Computed values

We ran r2SCAN+rVV10 on CuHgTeI (Pna21) and found that its formation energy is -0.2 eV/atom.
We ran DFT-r2SCAN on Pd2Sn3 (P63/mmc) and found that its formation energy is -0.4 eV/atom.
We ran HSE06+D3 on BaSnS2 (P21/c) and found that its formation energy is -1.4 eV/atom.
When AgTeS (P213) is calculated with r2SCAN+rVV10, the formation energy is 0.0 eV/atom.
We ran DFT-r2SCAN on CaPt12Zn3 (Im-3m) and found that its formation energy is -0.4 eV/atom.
We ran r2SCANh on Hf11RuN16 (P2) and found that its formation energy is -1.6 eV/atom.
We ran DFT-r2SCAN on Ca2RuNbO6 (P21/c) and found that its formation energy is -2.7 eV/atom.
We ran DFT-r2SCAN on Fe3Hg (P42/mcm) and found that its formation energy is 0.2 eV/atom.
When Ti2FeNi13Zn8Ga2Al4 (Amm2) is calculated with DFT-r2SCAN, the formation energy is -0.4 eV/atom.
We ran DFT-r2SCAN on HoScReOs3 (R3m) and found that its formation energy is -0.3 eV/atom.
We ran DFT-r2SCAN on RbF (P63/mmc) and found that its formation energy is -2.8 eV/atom. Experimentally, RbF (Fm-3m) has a formation enthalpy of -558 kJ/mol, or -2.89 eV/atom (298 K, thermochemical tables).
We ran r2SCANh on Y16MnGa15O48 (P1) and found that its formation energy is -3.0 eV/atom.